## Ba2MnS3 in Pnma
Boltzmann equation in r2SCAN+rVV10 results
remark: without scattering by spins
ratio of maximum to minimum directional lattice thermal conductivity at 300 K from the Boltzmann transport equation with the r2SCAN functional: 1.75
worst-direction phonon thermal conductivity k_ph at 300 K (Boltzmann transport, r2SCAN): 1.90 W m-1 K-1
average κ_lat (r2SCAN+vdW, 300 K): 2.48 W m-1 K-1

## InAsS4 in P2/m
Boltzmann equation in r2SCAN+rVV10 results
remark: without scattering by electrons
ratio of maximum to minimum directional lattice thermal conductivity at 300 K from the Boltzmann transport equation with the r2SCAN functional: 4.20
worst-direction phonon thermal conductivity k_ph at 300 K (Boltzmann transport, r2SCAN): 1.65 W m-1 K-1
r2SCAN BTE lattice thermal conductivity at 300 K, averaged over x, y and z: 5.05 W m-1 K-1

## Ho2C2Te in C2/c
Boltzmann equation in r2SCAN results
remark: without scattering by electrons; metallic, and in good metals electrons carry most of the heat; the lattice part leaves out scattering by electrons, so may be too high
ratio of maximum to minimum directional lattice thermal conductivity at 300 K from the Boltzmann transport equation with the r2SCAN functional: 1.52
worst-direction phonon thermal conductivity k_ph at 300 K (Boltzmann transport, r2SCAN): 1.79 W m-1 K-1
isotropic average of the lattice thermal conductivity at 300 K at the r2SCAN level: 2.19 W m-1 K-1

## Ac6NpO12 in R-3
Boltzmann equation in r2SCAN results
remark: without scattering by spins
ratio of maximum to minimum directional lattice thermal conductivity at 300 K from the Boltzmann transport equation with the r2SCAN functional: 1.14
worst-direction phonon thermal conductivity k_ph at 300 K (Boltzmann transport, r2SCAN): 4.14 W m-1 K-1
r2SCAN BTE lattice thermal conductivity at 300 K, averaged over x, y and z: 4.33 W m-1 K-1
isotropically averaged lattice contribution to the thermal conductivity for a crystallite size of 50 nm at 300 K (DFT, r2SCAN): 2.2 W m-1 K-1

## K2MnCr2S6 in C2/m
Boltzmann equation in r2SCAN results
remark: without scattering by spins
ratio of maximum to minimum directional lattice thermal conductivity at 300 K from the Boltzmann transport equation with the r2SCAN functional: 3.73
worst-direction phonon thermal conductivity k_ph at 300 K (Boltzmann transport, r2SCAN): 1.68 W m-1 K-1
isotropic average of the lattice thermal conductivity at 300 K at the r2SCAN level: 4.47 W m-1 K-1

## InGeTe in R-3m
Boltzmann equation in r2SCAN+rVV10 results
remark: without scattering by electrons
ratio of maximum to minimum directional lattice thermal conductivity at 300 K from the Boltzmann transport equation with the r2SCAN functional: 7.87
worst-direction phonon thermal conductivity k_ph at 300 K (Boltzmann transport, r2SCAN): 1.70 W m-1 K-1
r2SCAN BTE lattice thermal conductivity at 300 K, averaged over x, y and z: 9.50 W m-1 K-1
average lattice thermal conductivity at 300 K for a grain size of 20 nm (r2SCAN+rVV10): 2.36 W m-1 K-1

## ordered CuIn0.5Al0.5Se2 in I-4
Boltzmann equation in r2SCAN results
ratio of maximum to minimum directional lattice thermal conductivity at 300 K from the Boltzmann transport equation with the r2SCAN functional: 1.04
worst-direction phonon thermal conductivity k_ph at 300 K (Boltzmann transport, r2SCAN): 5.07 W m-1 K-1
mean relative phonon linewidth at 300 K (r2SCAN): 2.4 %
r2SCAN BTE lattice thermal conductivity at 300 K, averaged over x, y and z: 5.14 W m-1 K-1

## Cd2ZnS3 in Imm2
Boltzmann equation in r2SCAN+rVV10 results
ratio of maximum to minimum directional lattice thermal conductivity at 300 K from the Boltzmann transport equation with the r2SCAN functional: 1.21
worst-direction phonon thermal conductivity k_ph at 300 K (Boltzmann transport, r2SCAN): 8.49 W m-1 K-1
mean phonon Γ/ω (r2SCAN+vdW, 300 K): 0.9 %
r2SCAN BTE lattice thermal conductivity at 300 K, averaged over x, y and z: 9.28 W m-1 K-1

## AgMn4Se8 in F-43m
Boltzmann equation in r2SCAN results
remark: without scattering by electrons or spins; metallic, and in good metals electrons carry most of the heat; the lattice part leaves out scattering by electrons, so may be too high
ratio of maximum to minimum directional lattice thermal conductivity at 300 K from the Boltzmann transport equation with the r2SCAN functional: 1.00
worst-direction phonon thermal conductivity k_ph at 300 K (Boltzmann transport, r2SCAN): 2.77 W m-1 K-1
r2SCAN BTE lattice thermal conductivity at 300 K, averaged over x, y and z: 2.77 W m-1 K-1

## SrIn2As2 in P6_3/mmc
Boltzmann equation in r2SCAN results
remark: without scattering by electrons
ratio of maximum to minimum directional lattice thermal conductivity at 300 K from the Boltzmann transport equation with the r2SCAN functional: 1.37
worst-direction phonon thermal conductivity k_ph at 300 K (Boltzmann transport, r2SCAN): 4.06 W m-1 K-1
isotropic average of the lattice thermal conductivity at 300 K at the r2SCAN level: 5 W m-1 K-1

## YCrB4 in Pbam
Boltzmann equation in r2SCAN results
remark: without scattering by electrons or spins
ratio of maximum to minimum directional lattice thermal conductivity at 300 K from the Boltzmann transport equation with the r2SCAN functional: 1.26
worst-direction phonon thermal conductivity k_ph at 300 K (Boltzmann transport, r2SCAN): 46.53 W m-1 K-1
isotropic average of the lattice thermal conductivity at 300 K at the r2SCAN level: 51.5 W m-1 K-1

## Ca2LaFe2GaO8 in Pm
Boltzmann equation in r2SCAN results
remark: without scattering by spins
ratio of maximum to minimum directional lattice thermal conductivity at 300 K from the Boltzmann transport equation with the r2SCAN functional: 1.48
worst-direction phonon thermal conductivity k_ph at 300 K (Boltzmann transport, r2SCAN): 2.42 W m-1 K-1
isotropic average of the lattice thermal conductivity at 300 K at the r2SCAN level: 3.14 W m-1 K-1

## zircon lutetium orthovanadate
Boltzmann equation in r2SCAN results
ratio of maximum to minimum directional lattice thermal conductivity at 300 K from the Boltzmann transport equation with the r2SCAN functional: 1.21
worst-direction phonon thermal conductivity k_ph at 300 K (Boltzmann transport, r2SCAN): 6.44 W m-1 K-1
mean relative phonon linewidth at 300 K (r2SCAN): 2.3 %
r2SCAN BTE lattice thermal conductivity at 300 K, averaged over x, y and z: 6.88 W m-1 K-1
experiment: thermal conductivity = 9.77 W/(m K) (zircon type, along c)

## kesterite CZTSe
Boltzmann equation in r2SCAN results
remark: without scattering by electrons
ratio of maximum to minimum directional lattice thermal conductivity at 300 K from the Boltzmann transport equation with the r2SCAN functional: 1.06
worst-direction phonon thermal conductivity k_ph at 300 K (Boltzmann transport, r2SCAN): 7.03 W m-1 K-1
isotropic average of the lattice thermal conductivity at 300 K at the r2SCAN level: 7.17 W m-1 K-1
experiment: thermal conductivity = 3.2 W/(m K)

## In2Zr3Te6 in C2/m
Boltzmann equation in r2SCAN results
remark: without scattering by electrons; metallic, and in good metals electrons carry most of the heat; the lattice part leaves out scattering by electrons, so may be too high
ratio of maximum to minimum directional lattice thermal conductivity at 300 K from the Boltzmann transport equation with the r2SCAN functional: 2.11
worst-direction phonon thermal conductivity k_ph at 300 K (Boltzmann transport, r2SCAN): 0.39 W m-1 K-1
r2SCAN BTE lattice thermal conductivity at 300 K, averaged over x, y and z: 0.65 W m-1 K-1

## AgFeV2O7 in P-1
Boltzmann equation in r2SCAN results
remark: without scattering by spins
ratio of maximum to minimum directional lattice thermal conductivity at 300 K from the Boltzmann transport equation with the r2SCAN functional: 1.10
worst-direction phonon thermal conductivity k_ph at 300 K (Boltzmann transport, r2SCAN): 1.59 W m-1 K-1
isotropic average of the lattice thermal conductivity at 300 K at the r2SCAN level: 1.68 W m-1 K-1

## MgZn2Se3 in Cc
Boltzmann equation in r2SCAN+rVV10 results
ratio of maximum to minimum directional lattice thermal conductivity at 300 K from the Boltzmann transport equation with the r2SCAN functional: 1.14
worst-direction phonon thermal conductivity k_ph at 300 K (Boltzmann transport, r2SCAN): 10.80 W m-1 K-1
average relative linewidth ⟨Γ/ω⟩ at 300 K from the r2SCAN phonon Boltzmann equation: 0.91 %
r2SCAN BTE lattice thermal conductivity at 300 K, averaged over x, y and z: 11.48 W m-1 K-1
experiment: MgZn2Se3 (alloy, P63mc): thermal conductivity = 2.287 W/(m K) (295 K, photopyroelectric calorimetry)

## Li2HfP2 in P-3m1
Boltzmann equation in r2SCAN+rVV10 results
remark: without scattering by electrons
ratio of maximum to minimum directional lattice thermal conductivity at 300 K from the Boltzmann transport equation with the r2SCAN functional: 1.77
worst-direction phonon thermal conductivity k_ph at 300 K (Boltzmann transport, r2SCAN): 5.46 W m-1 K-1
average κ_lat (r2SCAN+vdW, 300 K): 8.25 W m-1 K-1

## stannite Cu2HgGeTe4
Boltzmann equation in r2SCAN+rVV10 results
remark: without scattering by electrons
ratio of maximum to minimum directional lattice thermal conductivity at 300 K from the Boltzmann transport equation with the r2SCAN functional: 1.30
worst-direction phonon thermal conductivity k_ph at 300 K (Boltzmann transport, r2SCAN): 2.23 W m-1 K-1
average κ_lat (r2SCAN+vdW, 300 K): 2.67 W m-1 K-1

## ordered Mg0.8Cd0.2Se in P3m1
Boltzmann equation in r2SCAN+rVV10 results
ratio of maximum to minimum directional lattice thermal conductivity at 300 K from the Boltzmann transport equation with the r2SCAN functional: 2.72
worst-direction phonon thermal conductivity k_ph at 300 K (Boltzmann transport, r2SCAN): 3.68 W m-1 K-1
average relative linewidth ⟨Γ/ω⟩ at 300 K from the r2SCAN phonon Boltzmann equation: 1.11 %
r2SCAN BTE lattice thermal conductivity at 300 K, averaged over x, y and z: 7.90 W m-1 K-1

## ordered AuTe0.5S0.5 in Cm
Boltzmann equation in r2SCAN+rVV10 results
remark: without scattering by electrons
ratio of maximum to minimum directional lattice thermal conductivity at 300 K from the Boltzmann transport equation with the r2SCAN functional: 5.99
worst-direction phonon thermal conductivity k_ph at 300 K (Boltzmann transport, r2SCAN): 1.55 W m-1 K-1
r2SCAN BTE lattice thermal conductivity at 300 K, averaged over x, y and z: 5.27 W m-1 K-1

## Cd6RhO8 in Fm-3m
Boltzmann equation in r2SCAN results
remark: without scattering by electrons or spins
ratio of maximum to minimum directional lattice thermal conductivity at 300 K from the Boltzmann transport equation with the r2SCAN functional: 1.00
lattice thermal conductivity along the least conductive direction at 300 K (r2SCAN): 4.64 W m-1 K-1
r2SCAN BTE lattice thermal conductivity at 300 K, averaged over x, y and z: 4.64 W m-1 K-1

## cadmium tin phosphide chalcopyrite
Boltzmann equation in r2SCAN+rVV10 results
ratio of maximum to minimum directional lattice thermal conductivity at 300 K from the Boltzmann transport equation with the r2SCAN functional: 1.02
worst-direction phonon thermal conductivity k_ph at 300 K (Boltzmann transport, r2SCAN): 16.73 W m-1 K-1
mean phonon Γ/ω (r2SCAN+vdW, 300 K): 0.5 %
r2SCAN BTE lattice thermal conductivity at 300 K, averaged over x, y and z: 16.83 W m-1 K-1
experiment: thermal conductivity = 14 W/(m K) (chalcopyrite, 300 K)

## HfPS in Immm
Boltzmann equation in r2SCAN results
remark: without scattering by electrons; metallic, and in good metals electrons carry most of the heat; the lattice part leaves out scattering by electrons, so may be too high
ratio of maximum to minimum directional lattice thermal conductivity at 300 K from the Boltzmann transport equation with the r2SCAN functional: 1.53
worst-direction phonon thermal conductivity k_ph at 300 K (Boltzmann transport, r2SCAN): 13.35 W m-1 K-1
isotropic average of the lattice thermal conductivity at 300 K at the r2SCAN level: 17.97 W m-1 K-1

## ordered In0.5Al0.5Se in I4/mcm
Boltzmann equation in r2SCAN results
remark: without scattering by electrons
ratio of maximum to minimum directional lattice thermal conductivity at 300 K from the Boltzmann transport equation with the r2SCAN functional: 7.17
worst-direction phonon thermal conductivity k_ph at 300 K (Boltzmann transport, r2SCAN): 0.63 W m-1 K-1
isotropic average of the lattice thermal conductivity at 300 K at the r2SCAN level: 1.93 W m-1 K-1

## TiSn9O20 in C2/m
Boltzmann equation in r2SCAN results
ratio of maximum to minimum directional lattice thermal conductivity at 300 K from the Boltzmann transport equation with the r2SCAN functional: 1.40
worst-direction phonon thermal conductivity k_ph at 300 K (Boltzmann transport, r2SCAN): 20.03 W m-1 K-1
average relative linewidth ⟨Γ/ω⟩ at 300 K from the r2SCAN phonon Boltzmann equation: 1.00 %
r2SCAN BTE lattice thermal conductivity at 300 K, averaged over x, y and z: 23.84 W m-1 K-1

## zinc-blende magnesium oxide
Boltzmann equation in r2SCAN+rVV10 results
ratio of maximum to minimum directional lattice thermal conductivity at 300 K from the Boltzmann transport equation with the r2SCAN functional: 1.00
worst-direction phonon thermal conductivity k_ph at 300 K (Boltzmann transport, r2SCAN): 128.82 W m-1 K-1
mean phonon Γ/ω (r2SCAN+vdW, 300 K): 0.4 %
r2SCAN BTE lattice thermal conductivity at 300 K, averaged over x, y and z: 128.82 W m-1 K-1
experiment: MgO (Fm-3m): thermal conductivity = 37.7 W/(m K) (298 K)

## BaSrCoN2 in C2/m
Boltzmann equation in r2SCAN results
remark: without scattering by spins
ratio of maximum to minimum directional lattice thermal conductivity at 300 K from the Boltzmann transport equation with the r2SCAN functional: 1.71
worst-direction phonon thermal conductivity k_ph at 300 K (Boltzmann transport, r2SCAN): 2.73 W m-1 K-1
r2SCAN BTE lattice thermal conductivity at 300 K, averaged over x, y and z: 3.80 W m-1 K-1

## HgGaSbTe in R3m
Boltzmann equation in r2SCAN+rVV10 results
remark: without scattering by electrons
ratio of maximum to minimum directional lattice thermal conductivity at 300 K from the Boltzmann transport equation with the r2SCAN functional: 1.75
worst-direction phonon thermal conductivity k_ph at 300 K (Boltzmann transport, r2SCAN): 1.23 W m-1 K-1
r2SCAN BTE lattice thermal conductivity at 300 K, averaged over x, y and z: 1.85 W m-1 K-1

## MgRuO4 in P2/c
Boltzmann equation in r2SCAN results
remark: without scattering by spins
ratio of maximum to minimum directional lattice thermal conductivity at 300 K from the Boltzmann transport equation with the r2SCAN functional: 2.33
worst-direction phonon thermal conductivity k_ph at 300 K (Boltzmann transport, r2SCAN): 5.66 W m-1 K-1
r2SCAN BTE lattice thermal conductivity at 300 K, averaged over x, y and z: 8.47 W m-1 K-1
isotropically averaged lattice contribution to the thermal conductivity for a crystallite size of 50 nm at 300 K (DFT, r2SCAN): 5.3 W m-1 K-1

## ordered In0.5Al0.5Sb in P-4m2
Boltzmann equation in r2SCAN+rVV10 results
ratio of maximum to minimum directional lattice thermal conductivity at 300 K from the Boltzmann transport equation with the r2SCAN functional: 1.26
worst-direction phonon thermal conductivity k_ph at 300 K (Boltzmann transport, r2SCAN): 13.75 W m-1 K-1
mean phonon Γ/ω (r2SCAN+vdW, 300 K): 0.6 %
r2SCAN BTE lattice thermal conductivity at 300 K, averaged over x, y and z: 16.18 W m-1 K-1

## Mg6Se5S in C2/m
Boltzmann equation in r2SCAN results
ratio of maximum to minimum directional lattice thermal conductivity at 300 K from the Boltzmann transport equation with the r2SCAN functional: 1.22
lattice thermal conductivity along the least conductive direction at 300 K (r2SCAN): 4.69 W m-1 K-1
average relative linewidth ⟨Γ/ω⟩ at 300 K from the r2SCAN phonon Boltzmann equation: 3.18 %
r2SCAN BTE lattice thermal conductivity at 300 K, averaged over x, y and z: 5.13 W m-1 K-1